DFT results

crystal, symmetry, measured, method, remark, static dielectric constant
SiGe₃C₄, P4̄3m, -, DFT (PBE), -, 11.0
In₂GaB₅N₈, Pm, -, r2SCAN meta-GGA, doubtful, 12.8
GaAlN2, P3m1, -, r2SCAN meta-GGA, -, 8.9
CdMg₃F₈, Pm3̄m, -, DFT (PBEsol), -, 10.6
TiHfSrBaO₆, F4̄3m, -, DFT (PBE), -, 134.7
SnZnMg₃SiO₈, R3m, -, DFT (PBEsol), -, 11.5
rock-salt silver monobromide, Fm3̄m, static permittivity 12.5 (295 K), DFT (PBE), -, 16.7
NaLi3I4, Pm-3m, -, DFT (PBEsol), -, 18.3
Mg2Zn4S3Te3, Cm, -, r2SCAN meta-GGA, doubtful, 9.1
tetragonal PbTiO3, P4mm, "static permittivity 190 (ceramic, bulk)", r2SCAN meta-GGA, -, 40.0
Hf₂SeS₃, P3̄m1, -, PBE+D3(BJ), doubtful, 34.4
brizziite (sodium metaantimonate), -, -, DFT (PBE), -, 8.1
AlGa₂InP₄, Amm2, -, DFT (PBEsol), -, 12.6
2H-lead diiodide, P3̄m1, static permittivity 20.8, PBE+D3(BJ), -, 16.6
Mg₂CaAsN, C2/m, -, r2SCAN meta-GGA, doubtful, 10.1
HfGeO₄ (hafnium germanate), Cmmm, -, DFT (PBE), -, 21.9